How well do first-principles methods describe V3Sb2 (R-3m)?

### Lattice constant a
| source | value | notes |
|---|---|---|
| lab | 5.554 Å | 295 K, powder XRD |
| lab | 5.551 Å | Fe3Sn2 type, X-ray diffraction |
| lab | 5.544 Å | 295 K, powder XRD |
| r²SCAN | 5.491 Å | calculated |

### Band gap
| source | value | notes |
|---|---|---|
| lab | 0 eV | a metal, no gap |
| SCAN | 0.00 eV | calculated |
| GGA-PBEsol | 0.00 eV | calculated |
| r²SCAN | 0.00 eV | calculated |
| GGA-PBE | 0.00 eV | calculated |
| r²SCAN+SOC | 0.00 eV | calculated |
| WC | 0.00 eV | calculated |
| LDA | 0.00 eV | calculated |
| MS2 | 0.00 eV | calculated |
| optB86b-vdW | 0.00 eV | calculated |
| rev-vdW-DF2 | 0.00 eV | calculated |
| r²SCAN+rVV10 | 0.00 eV | calculated |
| revTPSS | 0.00 eV | calculated |

### Lattice constant c
| source | value | notes |
|---|---|---|
| lab | 20.337 Å | 295 K, powder XRD |
| lab | 20.353 Å | 295 K, powder XRD |
| lab | 20.35 Å | Fe3Sn2 type, X-ray diffraction |
| r²SCAN | 20.45 Å | calculated |

### Density
| source | value | notes |
|---|---|---|
| lab | 7.27 g/cm³ | Fe3Sn2 type, X-ray density, X-ray diffraction |
| GGA-PBEsol | 7.6 g/cm³ | calculated |
| r²SCAN | 7.394 g/cm³ | calculated |